4H-carborundum (P63mc), -1% uniaxial strain parallel to [0001] / GW (G0W0@PBE) / calculated band gap: 3.14 eV [measured: unstrained SiC (4H, P63mc): band gap = 3.25 eV (indirect)]
AlBN2 (P3m1), -3.6% (0001) biaxial strain / GW (G0W0@PBE) / calculated band gap: 4.99 eV
tetradymite-type Sb2SeTe2, -1.6% (0001) biaxial strain / LAK (remark: doubtful: so small a gap may close between the k-points) / calculated band gap: 0.06 eV [measured: unstrained Sb2SeTe2 (R-3m): band gap = 0.34 eV (296 K, optical transmission)]
La2YLuO6 (Pm) / HSE03 / calculated band gap: 5.21 eV
Ni6Al7In2 (R3), -1.2% uniaxial strain parallel to [1-100] / DFT-PBE / calculated band gap: 0.00 eV
K2GaBO4 (F-43m), at 5 GPa / DFT (LDA) / calculated band gap: 3.39 eV
monoclinic caustic soda, -2% (001) biaxial strain / DFT-PBEsol / calculated band gap: 3.04 eV
TiSnSe4 (Imma), -0.75% (001) biaxial strain / DFT-PBE / calculated band gap: 0.00 eV
KBiO2 (R-3m), at p = 5 GPa / HSE06@PBE / calculated band gap: 1.89 eV
Pb2SnTiO6 (Amm2) / WC / calculated band gap: 2.02 eV
Pb2CaI6 (P3m1), +0.75% (0001) biaxial strain / DFT (LDA) / calculated band gap: 2.05 eV
Ba4InNbO8 (C2/m) / DFT-r2SCAN / calculated band gap: 2.86 eV
B2 RuAl (Pm-3m), at 3 GPa / LAK / calculated band gap: 0.00 eV [measured: RuAl (Pm-3m) at ambient pressure: band gap = 0 eV (metallic, no gap)]
cadmium gallium sulfide (CdGa2S4) (Fd-3m), same cell size and shape as CdIn2S4 / optB88-vdW / calculated band gap: 0.16 eV [measured: unstrained CdGa2S4 (I-4): band gap = 3.44 eV]
SiGe (P3m1) / PBEsol0 / calculated band gap: 1.56 eV [measured: Si0.5Ge0.5 (alloy, amorphous): optical gap = 1.45 eV (film, hydrogenated a-Si,Ge:H, about 50 at.% Ge, glow discharge, Tauc plot)]
moly disulfide (MoS2), sheet, both in-plane lattice constants changed by -1.6% / DFT-PBE / calculated band gap: 1.89 eV